DFT results

rhombohedral HfCuPd3Zn (R3m) by N12 => volume 15.5 Å³/atom
rhombohedral La4Mg3Ga (R-3m), at 3 GPa by vdW-DF2 => volume 29.4 Å³/atom
Ta2Al3 (Fdd2) by r²SCAN => density of states within about 0.2 eV of the Fermi level 0.545 states/eV per atom
orthorhombic HfIrCu (Cmcm), -0.8% biaxial strain in the (010) plane by vdW-DF3-opt1 => density of states within about 0.2 eV of the Fermi level 0.543 states/eV per atom, energy relative to the unstrained cell 2.180 meV/atom, mean in-plane stress, positive in tension -2.327 GPa
CsRb2TlCl6 (R3) by SG4 => mean electron effective mass 1.10 m_e
tetragonal CoNiTe2O2 (P4mm), +2.4% biaxial strain in the (001) plane by r²SCAN (remark: doubtful: the cells may be in different spin or electronic states, so their differences needn't come from the stated change; without LO-TO splitting) => highest zone-center phonon frequency 548 cm-1
tetragonal Cr5S4 (I4/m) by PET-OMat-S (machine-learned potential) (remark: not the ground state) => formation energy -0.44 eV/atom
Pt7Sb (Fm-3m) by HSE => lowest optical phonon at the zone centre (negative if imaginary) 22.57 cm⁻¹
Co3Al2Ge2 (Immm) by GGA-PBEsol (remark: without LO-TO splitting) => highest zone-center phonon frequency 389 cm-1
tetragonal Nb3W2V (P4/mmm) by HSE => density of states within about 0.2 eV of the Fermi level 0.908 states/eV per atom, elastic constant C11 331.5 GPa, elastic constant C12 144.3 GPa, elastic constant C13 198.0 GPa, elastic constant C33 305.4 GPa, elastic constant C44 -4.63 GPa
monoclinic K2Li2MgZnTe4 (Cm) by LAK => hole mass (harmonic mean over directions) 0.614 m_e
B2 CoGa (Pm-3m), +4.5% shear strain between [001] and [110] by HSE => density of states within about 0.2 eV of the Fermi level 0.276 states/eV per atom, mean Fermi velocity 4.117 10⁵ m/s, energy relative to the unstrained cell 8.560 meV/atom, shear stress 5.417 GPa
rhombohedral WV2C2 (R-3m) by SevenNet-0 (machine-learned potential) => elastic constant C44 65.91 GPa, Poisson's ratio (Hill average) 0.353, longitudinal speed of sound in a polycrystal 5.392 km/s, transverse speed of sound in a polycrystal 2.567 km/s, elastic Debye temperature 387.9 K
tetragonal ZrNbMn2 (P4/mmm) by rev-vdW-DF2 => density of states within about 0.2 eV of the Fermi level 0.837 states/eV per atom, mean Fermi velocity 3.607 10⁵ m/s, spin polarisation near the Fermi level -19.81 %, largest spin moment on one atom 0.266 μB
monoclinic GaAl2N2P (P2_1) by DFT-LDA (remark: doubtful) => mean electron effective mass 0.41 m_e
rhombohedral Cd4Zn3S5Te2 (R3m) by r²SCAN (remark: without LO-TO splitting) => highest zone-center phonon frequency 326 cm-1
NiPt2Ag3Bi6 (R-3) by PET-OMat-S (machine-learned potential) => shear modulus (Hill average) 19.98 GPa, Young's modulus (Hill average) 54.63 GPa, highest zone-centre vibration of the computed cell 157.7 cm⁻¹, energy of mixing from PtAgBi2 and NiAgBi2 in the P-3m1 structure 0.114 meV/atom, Poisson's ratio (Hill average) 0.367, longitudinal speed of sound in a polycrystal 2.891 km/s
SrMn2Sn2 (I4/mmm) by PET-OMat-S (machine-learned potential) (remark: doubtful: the cell is unstable against strain in DFT) => shear modulus (Hill average) 21.64 GPa, Young's modulus (Hill average) 54.61 GPa, Poisson's ratio (Hill average) 0.262, longitudinal speed of sound in a polycrystal 3.389 km/s, transverse speed of sound in a polycrystal 1.925 km/s, elastic Debye temperature 218.7 K
trigonal CsRbTeSe (P3m1) by HSE => volume 47.1 Å³/atom
trigonal Cs3NaMoWO8 (P3m1), +1% biaxial strain in the (0001) plane, other dimensions held by vdW-DF3-opt1 => energy relative to the unstrained cell 0.450 meV/atom, mean in-plane stress, positive in tension 0.689 GPa
Nb4Ru3Mo2 (P-3m1) by DFT-LDA (remark: doubtful: the average over energy may be far from the value at the Fermi level itself, and can even change the other way) => density of states within about 0.2 eV of the Fermi level 0.990 states/eV per atom
monoclinic ZnGa2S2Te2 (C2) by AK13 (remark: doubtful) => hole mass (harmonic mean over directions) 0.407 m_e
Se (R-3) by r2SCANh => calculated smallest direct gap 2.006 eV; vs expt.: Se (P3221): smallest direct gap = 1.95 eV (at an unstated temperature)
tetragonal KNaAl2Si2 (P4mm) by GGA-PBEsol => formation energy -0.09 eV/atom